MgHgTe2 (space group P-4m2) (-0.5% biaxial strain in the (001) plane) was studied in PET-OMat-S+D3(BJ) (machine-learned potential) (remark: without LO-TO splitting), where its ω_max(Γ) equals 255 cm-1.
Within BLYP, cadmium oxide (space group No. 225) (ε_biax = +2.4% in the (001) plane, all other strains zero) (remark: without LO-TO splitting) is found to have an ω_max(Γ) of 215 cm-1. In experiments on unstrained CdO (rocksalt, Fm-3m), the highest zone-centre phonon is 262 cm⁻¹ (infrared measurements).
Within PET-OMat-S (machine-learned potential), Ca2Ni4B4ON (space group No. 65) (remark: without LO-TO splitting) is found to have an ω_max(Γ) of 1257 cm-1.
Within GGA-PBEsol, Sn2SiGe2 (space group No. 8) (remark: without LO-TO splitting) is found to have an ω_max(Γ) of 365 cm-1.
Within HSE, Hf2NiSi2 (space group No. 71) (with the lattice vectors of Hf2PdSi2) (remark: without LO-TO splitting) is found to have an ω_max(Γ) of 346 cm-1.
CsTlHfF6 (space group P312) was studied in r²SCAN (remark: without LO-TO splitting), where its ω_max(Γ) equals 576 cm-1.
Y2Ir2In (space group No. 71) was studied in PET-OMat-S (machine-learned potential) (remark: without LO-TO splitting), where its ω_max(Γ) equals 183 cm-1.
Within HSE, TaRuAl (space group No. 74) (remark: without LO-TO splitting) is found to have an ω_max(Γ) of 516 cm-1.
Within HSE, PdCuMg2 (space group No. 123) (remark: without LO-TO splitting) is found to have an ω_max(Γ) of 281 cm-1.
Cs3KLi2P2 (space group No. 6) ([001]–[010] shear strain: +1.12%) was studied in r²SCAN (remark: without LO-TO splitting), where its ω_max(Γ) equals 513 cm-1.
Pt2S3Te (space group No. 156) (ε_biax = +3% in the (0001) plane) was studied in HSE06+D3(BJ) (remark: without LO-TO splitting), where its ω_max(Γ) equals 332 cm-1.
Within r²SCAN, Ca3PN3 (space group No. 123) (with the lattice vectors of Ca3BN3) (remark: without LO-TO splitting) is found to have an ω_max(Γ) of 1106 cm-1.
LiNi2P2 (space group No. 139) (ε_biax = +4.5% in the (001) plane) was studied in optB88-vdW (remark: without LO-TO splitting), where its ω_max(Γ) equals 415 cm-1.
Within GGA-PBEsol, Ga2SeS (space group No. 31) (remark: without LO-TO splitting) is found to have an ω_max(Γ) of 365 cm-1. In the lab, GaSe0.5S0.5 (alloy, layered hexagonal, P63/mmc) shows a highest zone-centre phonon of 340 cm⁻¹ (Raman spectroscopy).
WTaSi2C4 (space group P3m1) was studied in GGA-PBEsol (remark: without LO-TO splitting), where its ω_max(Γ) equals 824 cm-1.
RhCuGa2 (space group I-4m2) was studied in HSE (remark: without LO-TO splitting), where its ω_max(Γ) equals 213 cm-1.
akimotoite (magnesium metasilicate) ([11-20]–[0001] shear strain: +4.5%) was studied in r²SCAN (remark: without LO-TO splitting), where its ω_max(Γ) equals 822 cm-1. In the lab, unstrained MgSiO3 (R-3) shows a highest zone-centre phonon of 802 cm⁻¹ (powder, 293 K, Raman spectroscopy).
Within r²SCAN, TiAuAl (space group No. 216) (remark: without LO-TO splitting) is found to have an ω_max(Γ) of 278 cm-1.
Within r²SCAN, Sr3InO (space group No. 221) (ε_biax = -1% in the (001) plane) (remark: without LO-TO splitting) is found to have an ω_max(Γ) of 242 cm-1.
BaHfV2O8 (space group No. 164) was studied in r²SCAN (remark: without LO-TO splitting), where its ω_max(Γ) equals 989 cm-1.
TaNb3As2P2 (space group Cm) was studied in N12 (remark: without LO-TO splitting), where its ω_max(Γ) equals 423 cm-1.
CrCdInF6 (space group No. 149) was studied in GGA-PBEsol (remark: without LO-TO splitting), where its ω_max(Γ) equals 487 cm-1.
Sr3PBr3 (space group No. 221) was studied in HSE (remark: without LO-TO splitting), where its ω_max(Γ) equals 191 cm-1.
Within N12, KB2NbO6 (space group No. 148) (remark: without LO-TO splitting) is found to have an ω_max(Γ) of 1246 cm-1.
Zr2Pt2GaBi (space group No. 122) was studied in r²SCAN (remark: without LO-TO splitting), where its ω_max(Γ) equals 228 cm-1.
MgAs4O8 (space group No. 2) was studied in GGA-PBEsol (remark: without LO-TO splitting), where its ω_max(Γ) equals 715 cm-1.
Ni3Ag2Bi (space group No. 187) (with the lattice vectors of Ni3In2Bi) was studied in HSE (remark: without LO-TO splitting), where its ω_max(Γ) equals 218 cm-1.
La2PdGa (space group No. 123) was studied in PET-OMat-S (machine-learned potential) (remark: without LO-TO splitting), where its ω_max(Γ) equals 113 cm-1.
Within MACE-MPA-0 (machine-learned potential), Y2GaAl (space group No. 225) (remark: without LO-TO splitting) is found to have an ω_max(Γ) of 226 cm-1.
GaAl2BAs4 (space group No. 156) (with the lattice vectors of GaAl2BP4) was studied in GGA-PBEsol (remark: without LO-TO splitting), where its ω_max(Γ) equals 680 cm-1.
Within PET-OMat-S (machine-learned potential), stannite Cu2HgSiTe4 (+1.6% strain applied along the [100] axis) (remark: without LO-TO splitting) is found to have an ω_max(Γ) of 333 cm-1.
Within PET-MAD-S 1.6 (machine-learned potential), Pb2Cd2S3Te (space group Cm) (+1.6% uniaxial strain along [010]) (remark: doubtful: the cells may differ in a second way, such as a distortion that only some of them made, so their differences needn't come from the stated change; without LO-TO splitting) is found to have an ω_max(Γ) of 234 cm-1.